| crystal | symmetry | functional | remark | bulk modulus [GPa] | observed |
|---|---|---|---|---|---|
| V | Im-3m, #229 | DFT (PBEsol) | - | 198 | bulk modulus 158.9 GPa (X-ray diffraction in a diamond anvil cell) |
| LaMnCo | Imma, #74 | PET-OMat-S (machine-learned potential) | - | 62 | - |
| Ga3NSb2 | I-4m2, #119 | DFT (PBEsol) | - | 70 | - |
| Sn2SeTe | R-3m, #166 | DFT-LDA | - | 55 | - |
| In2Ga3Sb5 | R3m, #160 | SevenNet-l3i5 (machine-learned potential) | - | 29 | - |
| VTiCN | P4/mmm, #123 | DFT-LDA | - | 328 | - |
| In4Se3S | P3m1, #156 | PBE+D3(BJ) | - | 26 | - |
| fcc Fe | Fm-3m, #225 | DFT (PBE) | not the ground state | 210 | bulk modulus 127 GPa (fcc, zero-pressure value from linear pressure fit, synchrotron X-ray diffraction) |